Compound & Space group & System & experimental value & Method & Remark & Result \\
\hline
Hf$_3$Si$_3$N$_8$ & R3 & - & - & PBEsol & - & hole effective mass (harmonic mean over directions) 1.510 m₀; Voigt–Reuss–Hill shear modulus 76.23 GPa; Young's modulus E in the Hill approximation 197.4 GPa; C$_{11}$ 253.0 GPa; C$_{12}$ 116.2 GPa \\
rubidium lutetium phosphide Rb$_3$Lu$_2$P$_3$ & R$\bar{3}$m & - & - & PET-OMAD-S (machine-learned potential) & - & Voigt–Reuss–Hill shear modulus 5.90 GPa; Young's modulus E in the Hill approximation 16.40 GPa; C$_{11}$ 47.21 GPa; C$_{12}$ 25.20 GPa; C$_{13}$ 13.22 GPa; C$_{33}$ 33.80 GPa \\
cuprite copper(I) oxide & - & - & volume = 12.96 Å³/atom (diffraction) & PBEsol & - & V/N 13 Å³ per atom \\
Fe3Co3Pt2 & Pmmm & - & - & EAM (force field) & without LO-TO splitting & highest-frequency Γ mode without LO–TO splitting 275 cm^-1 \\
orthorhombic platinum silicide & Pnma & -3.6% biaxial strain in the (001) plane, other dimensions held & - & r2SCAN & - & DOS near E$_F$ (about ±0.2 eV) 0.227 states/eV per atom; E$_{strain}$ 57.19 meV/atom; mean biaxial stress (tension positive) -18.47 GPa \\
SiGe & R$\bar{3}$m & -2% biaxial strain in the (0001) plane & - & SevenNet-l3i5 (machine-learned potential) & - & minimum optical phonon frequency ω$_{min}$ at the Γ point (imaginary modes negative) 99.80 cm^-1 \\
cubic perovskite strontium stannate & - & - & - & PBE & - & Voigt–Reuss–Hill shear modulus 87.69 GPa; Young's modulus E in the Hill approximation 218.1 GPa; C$_{11}$ 275.1 GPa; C$_{12}$ 75.08 GPa; C$_{44}$ 80.31 GPa \\
zirconium vanadium nitride ZrVN$_2$ & P$\bar{6}$m2 & - & - & PBE & - & ρ$_{calc}$ 5.703 g/cc; mean nearest-neighbour (NN) spacing 2.091 angstrom; cell parameter a 3.622 angstrom; c-axis lattice parameter 4.361 angstrom; average nearest-neighbor distance at the 4-coordinate Zr site 2.114 angstrom \\
InAlBi$_2$ intermetallic & Amm2 & - & - & PBE & - & computed energy gap 0.0 eV \\
Ca$_4$SbBiO & I4mm & - & - & MACE-MPA-0 (machine-learned potential) & - & V/N 27 Å³ per atom \\
InBN$_2$ & P3m1 & on the lattice of GaBN2 & - & GW (G0W0@PBE) & - & computed direct band gap 2.594 eV \\
hafnium mononitride & Fm$\bar{3}$m & on the lattice of HfC & - & SCAN & - & DOS near E$_F$ (about ±0.2 eV) 0.320 states/eV per atom; mean magnitude of the group velocity on the Fermi surface 10.51 10⁵ m/s \\
hcp magnesium metal & P6$_3$/mmc & -3.6% biaxial strain in the (11-20) plane & - & rVV10 & - & minimum optical phonon frequency ω$_{min}$ at the Γ point (imaginary modes negative) 123.6 cm^-1 \\
lithium borocarbide & P6$_3$/mmc & - & - & HSE06 & - & computed energy gap 1.6 eV \\
InGaAl2As3Sb & P21 & at 6 GPa & - & PBEsol & - & d$_{max}$ from Al to its first coordination shell 2.566 angstrom; volumetric change -7.656 % \\
hafnium titanium nitride HfTi$_7$N$_4$ & Imm2 & +0.75% shear strain between [010] and [001] & - & GFN1-xTB (tight binding) & - & E$_{strain}$ -50.96 meV/atom; shear stress component -6.971 GPa \\